## LaTiTaO6 (P-31c)
HLE16 results
remark: doubtful
calculated VBM–CBM gap: 2.00 eV

## YCu2Ga3 (P6/mmm)
MS0 results
DOS within ~0.2 eV of E_F: 0.263 states/eV per atom

## RbBrF6 (rubidium hexafluoridobromate(V)) (R-3m), (10-10) in-plane biaxial strain of +3%, no out-of-plane cell relaxation
TPSSh results
calculated smallest valence-to-conduction band gap at the same k-point: 5.028 eV

## titanium(IV) oxide-II (Pbcn), -1% (001) biaxial strain
DD-r²SCANH results
calculated smallest valence-to-conduction band gap at the same k-point: 4.363 eV
measured: unstrained TiO2 (anatase, I41/amd): smallest direct gap = 3.98 eV (experiment quoted from earlier work)